[GGA-PBEsol] Mg2Zn4Se5Te [#8]: hole mass (harmonic mean over directions) = 0.316 m_e
[r²SCAN] 8H-SiC [P63mc]: computed widest gap near the Fermi level = 2.131 eV, computed gap between filled and empty levels = 2.131 eV; vs experimental value: band gap 2.8 eV (8-layer polytype, optical)